tetragonal HfVO$_{4}$ [I4$_{1}$md] was studied in LDA, where its magnetization M equals 0.17 μB/atom. Within MN12-SX, tetragonal AgBiOSe [P4/nmm] (+3% biaxial strain in the (110) plane, other dimensions held) is found to have a calculated band-gap energy of 1.02 eV. In experiments on unstrained AgBiOSe (P4/nmm), the band gap is 0.95 eV (powder, diffuse reflectance). Within LDA, trigonal SrSc$_{2}$ZrO$_{6}$ [P$\bar{3}$m1] is found to have a V/N of 13.1 Å3/atom. Within optB88-vdW, WMo2S2Se4 [Cm] (-1.2% uniaxial strain along [010]) is found to have an E$_{strained}$ − E$_{unstrained}$ of 1.633 meV per atom and a longitudinal stress in uniaxial tension (+) or compression (−) of -2.168 GPa. Within GGA-PBEsol, orthorhombic Hf$_{2}$TiZr$_{6}$Ag$_{3}$ [Cmmm] (+3% biaxial strain in the (001) plane, other dimensions held) is found to have a lowest Γ-point phonon frequency excluding acoustic modes (imaginary reported as negative) of 73.88 cm-1. Within GGA-PBEsol, K2MoOF5 [I4mm] (remark: doubtful: two programs disagree under PBEsol) is found to have a V/N of 16.8 Å3/atom. Within HSE, hexagonal TiGaB [P$\bar{6}$m2] (+0.5% biaxial strain in the (0001) plane) is found to have a calculated band-gap energy of 0.00 eV. Within PET-MAD-S 1.6 (machine-learned potential), monoclinic BeCd$_{3}$Te$_{3}$S [Cm] is found to have a Voigt–Reuss–Hill shear modulus of 19.50 GPa, a Hill-averaged Young's modulus of 51.39 GPa, a Poisson's ratio (Hill) of 0.318, a polycrystalline longitudinal sound velocity of 3.651 km s⁻¹, a v$_{t}$ (polycrystal) of 1.886 km s⁻¹ and a θ$_{D}$^el of 205.0 K. SrZn3Ga [I4mm] was studied in HSE, where its E$_{form}$ equals -0.28 eV per atom. Within WC, orthorhombic ordered MoSi$_{0.5}$Ge$_{0.5}$ [Cmmm] is found to have a mean density of states in a window of roughly ±0.2 eV centred on E$_{F}$ of 0.852 states/eV per atom and a ⟨v$_{F}$⟩ of 5.107 10⁵ m/s. monoclinic barium metavanadate (BaV$_{2}$O$_{6}$) [C2/m] was studied in HSE, where its calculated smallest valence-to-conduction band gap at the same k-point equals 4.443 eV. tetragonal Zn$_{3}$IrAu$_{2}$ [P4/mmm] was studied in GGA-PBEsol, where its lowest Γ-point phonon frequency excluding acoustic modes (imaginary reported as negative) equals 53.19 cm-1.